Computed values

r2SCAN predicts that ScPb2TaO6 (Pmm2) has a theoretical smallest valence-to-conduction band gap at the same k-point of 3.228 eV. r2SCAN+rVV10 predicts that TaRuRhCo (Pmmm) has a DOS within ~0.2 eV of E_F of 0.823 states/eV per atom and an avg. Fermi velocity v_F of 4.010 10⁵ m/s. In the lab, TiO2 (Pbcn) shows a band gap of 3.18 eV (powder, nanostructure, valence-loss EELS and UV-VIS diffuse reflectance). GW (G₀W₀@PBE) predicts that TiO2-II (Pbcn) (+1.6% uniaxial strain along [001]) has a theoretical energy gap of 3.95 eV. SevenNet-l3i5 (machine-learned potential) gives YSc4Al2N7 (I4mm) ((100) plane strained biaxially by -0.8%) a cell volume per atom of 11.3 Å^3/atom. PBE gives MoH (P42/mmc) a heat of formation of 0.16 eV atom⁻¹. PET-MAD-S 1.6 (machine-learned potential) gives ordered In0.75Ga0.25P (P-43m) (-2% strain applied along the [111] axis) a cell volume per atom of 24.0 Å^3/atom. LDA gives ordered Hf0.25Zr0.75O2 (Amm2) ((001) plane strained biaxially by +1.5%) a theoretical smallest valence-to-conduction band gap at the same k-point of 3.776 eV. PBEsol gives Sr2BiTaO6 (Pmm2) a cell volume per atom of 16.6 Å^3/atom.